crystal	symmetry	system	functional	remark	result	expt.
HfPtS2Se2	Pm	P substituting for Se (next to 2 Hf and 1 Pt), 1 in 8	DFT-PBE	doubtful: it includes the strain energy of another functional's geometry	ΔE_sub 1.65 eV	-
Mo₆SnS₈ Chevrel phase	-	-	DFT-r2SCAN	doubtful: the average over energy may be far from the value at the Fermi level itself, and can even change the other way	D(E) averaged from about 0.4 eV below to about 0.4 eV above EF 0.487 states/eV per atom	-
ordered Ge₀.₅Si₂.₅N₄	Pm, No. 6	-	DFT (LDA)	-	cell parameter a 7.640 Å; unit cell dimension b 2.925 Å; unit cell dimension c 7.663 Å	-
TaW6Mo	R-3m	neutral Mo-on-W antisite (next to 3 Mo, 1 Ta and 4 W), 32-atom cell	DFT-r2SCAN	-	mean outward relaxation of the nearest neighbours around the defect -0.002 Å; maximum atomic displacement in the host lattice 0.006 Å	-
2H beta-GaSe	-	2D form, 4 layers	PBE+D3(BJ)	-	ionisation energy 5.21 eV	GaSe (P-6m2): ionisation energy 5.4 eV (ultraviolet photoemission in ultrahigh vacuum)
SnSi₃GeC₃	Cm, No. 8	-	PET-MAD-S 1.6 (machine-learned potential)	-	cell volume per atom 14.1 Å^3/atom	-
ordered Sc₀.₂₅Al₀.₇₅N	Pm3̄m, No. 221	-	DFT-r2SCAN	-	cell volume per atom 9.2 Å^3/atom	-
CaF₂	-	(010) slab, about 7 Å thick, with Cl for the outermost F	HSEsol	-	conduction band minimum below the vacuum level 1.63 eV	-
GaAl3N3P	P3m1	neutral N vacancy (next to 1 Al and 3 Ga), 32-atom cell, from the pure elements	PBE+D3(BJ)	doubtful: it includes the strain energy of another functional's geometry	defect formation enthalpy ΔHf 2.95 eV	-
SnSO	Pna2₁, No. 33	-	DFT-PBEsol	-	calculated energy gap 0.51 eV	-
Sc₂InN₃	C2/m, No. 12	C_N (site 4 of 4), 16.7% C	DFT-r2SCAN	-	calculated width of the largest electronic gap close to EF 0.441 eV; calculated occupied-unoccupied gap 0.000 eV	-
ScInO₃(0001) slab	R3̄, No. 148	4.8 Å film	DFT-r2SCAN	-	ionisation energy 5.52 eV	-
ordered MgGa₁.₅Al₀.₅O₄	Cm, No. 8	-	SevenNet-0 (machine-learned potential)	-	formation energy -2.36 eV/atom	-
HfZr2TiO8	Cmm2	neutral H interstitial, 24-atom cell	DFT-PBEsol	doubtful	net spin magnetic moment per cell 0.999 μ_B; maximum local spin moment 0.384 μ_B	-
hcp Y(112̄0) slab	-	7.2 Å film	DFT-PBEsol	-	work function 2.99 eV	Y (P63/mmc): work function 3.2 eV (polycrystal)
LiGa₃(111) slab	Pm3̄m, No. 221	7.0 Å film	DFT-PBEsol	doubtful	D(E) averaged from about 0.2 eV below to about 0.2 eV above EF 0.366 states/eV per atom	-
ordered In₀.₅Ga₀.₅P₀.₂₅As₀.₅Sb₀.₂₅	Pm, No. 6	-	MACE-MPA-0 (machine-learned potential)	-	Voigt–Reuss–Hill shear modulus 24.49 GPa; polycrystalline Young's modulus (Hill) 63.71 GPa; largest normal-mode wavenumber at the simulation cell's Brillouin-zone center 303.2 cm⁻¹; ΔH_mix relative to Ga₄PAs₂Sb (Pm) and In₄PAs₂Sb (Pm) 14.27 meV/atom; Poisson's ratio (Voigt–Reuss–Hill average) 0.301; Vickers hardness (empirical model) 3.698 GPa	-
Si₅C	Imm2, No. 44	Cᵢ⁰, 30-atom cell	DFT-PBEsol	-	D(E) averaged from about 0.4 eV below to about 0.4 eV above EF 0.132 states/eV per atom	-
BiSbSeTe₂	C2/m, No. 12	2D form, 1 layer	PBE+D3	-	ionisation energy 5.12 eV	-
NbWS₃Se	P3m1, No. 156	Bi_Nb, 1 in 4	DFT (LDA)	-	D(E) averaged from about 0.4 eV below to about 0.4 eV above EF 0.285 states/eV per atom	-
L12 Ni₃Fe(111) slab	-	8.0 Å film	DFT (LDA)	-	calculated energy gap 0.00 eV	-
ordered Mg₀.₅Zn₀.₅Te	P3m1, No. 156	As_Te (site 5 of 6), 16.7% As	PBE+D3(BJ)	doubtful	net spin magnetic moment per cell 0.349 μ_B; maximum local spin moment 0.303 μ_B	-
LiBSe₂(112̄0) slab	P3m1, No. 156	7.0 Å film	DFT (LDA)	-	ionisation energy 4.95 eV	-
CoAuCuIn(110) slab	F4̄3m, No. 216	6.4 Å film	AM05	doubtful	spin polarisation near the Fermi level -66.92 %; maximum local spin moment 1.335 μ_B	-